Simulation summary

| crystal | symmetry | case | method | remark | theoretical minimum vertical band gap [eV] | experimental value |
|---|---|---|---|---|---|---|
| NaH6SO6F | R3, no. 146 | - | DFT (PBEsol) | - | 5.042 | - |
| LuN | Fm-3m | +1.6% biaxial strain in the (001) plane | DFT (r2SCAN) | doubtful: the gap is so narrow that the bands may be crossed or inverted | 0.879 | unstrained LuN (Fm-3m): smallest direct gap = 1.6 eV (optical interband edge) |
| cassiterite (SnO2) | - | - | HSE06@PBE | - | 2.335 | band gap = 3.6 eV (bulk) |
| h-BN | P63/mmc, no. 194 | uniaxial [0001] strain of -0.8% | non-SCC DFTB+LJ (tight binding) | - | 3.367 | BN (hexagonal (layered), P63/mmc): smallest direct gap = 6.42 eV (film, 300 K, photocurrent excitation spectroscopy) |
| K2SbNbO6 | Pmm2, no. 25 | - | HSE03 | - | 2.917 | - |
| InAlMgO4 | R3m | +3% shear strain between [11-20] and [0001] | r²SCAN+D3(BJ)-ATM | - | 3.248 | - |
| ZnSiN2 | P3m1, no. 156 | - | HSEsol | - | 2.011 | - |
| Pb2BiTaO6 | Amm2 | +3% biaxial strain in the (100) plane, other dimensions held | DFT (PBEsol) | - | 2.107 | - |
| lithium yttrium bromide (Li3YBr6) | Fm-3m, no. 225 | - | DFT (r2SCAN) | - | 3.686 | - |
| alpha-CsCl | Pm-3m, no. 221 | (110)-plane biaxial strain: +1.5% | DFT (PBEsol) | - | 4.727 | unstrained CsCl (Pm-3m): band gap = 8.2 eV |
| ordered GeS0.5Se0.5 | Pmn21, no. 31 | (010)-plane biaxial strain: -1.6% | SCAN | - | 1.020 | unstrained GeS0.5Se0.5 (alloy, Pnma): smallest direct gap = 1.38 eV (polarised absorption and photoreflectance) |
| InGa3P3As | Cm | -2% biaxial strain in the (001) plane | HSE06@PBE | - | 1.758 | - |
| BaPbOS | R3m, no. 160 | uniaxial [0001] strain of +1% | WC | - | 1.873 | - |
| cesium tin fluoride (Cs2SnF6) | P-3m1, no. 164 | - | HSE06@PBE | - | 7.595 | - |
| GeSi2O6 | C222 | - | PBEsol+U | - | 4.567 | - |
| CdMgSn2O6 | R3 | - | DFT (PBEsol) | - | 1.641 | - |
| ordered W0.25Mo0.75O3 | Pm, no. 6 | uniaxial [100] strain of -2.4% | HSE06@PBE | - | 3.226 | - |
| MgGeN2 | P3m1, no. 156 | (0001)-plane biaxial strain: +1% | hybrid DFT (HSE06) | - | 1.325 | MgGeN2 (Pna21): band gap = 4.28 eV (film, optical transmittance) |
| Cd3F2Br2Cl2 | Fmmm, no. 69 | uniaxial [010] strain of +2% | DFT (PBEsol) | - | 2.061 | - |
| tin chloride (SnCl4) | P2/c, no. 13 | - | PBE0 | - | 4.352 | - |
| cadmium zinc sulfide (CdZn2S3) | Imm2, no. 44 | ε_biax = +1% in the (100) plane, all other strains zero | HSE06@PBE | - | 2.451 | - |
| Al3P2As | P3m1, no. 156 | - | LDA+SOC | - | 2.195 | - |
| lithium oxide (Li2O) | Pn-3m, no. 224 | - | GW (G₀W₀@PBEsol) | - | 4.901 | - |
| As4S3Te3 | C2/m | - | PBE+D3(BJ) | - | 0.174 | - |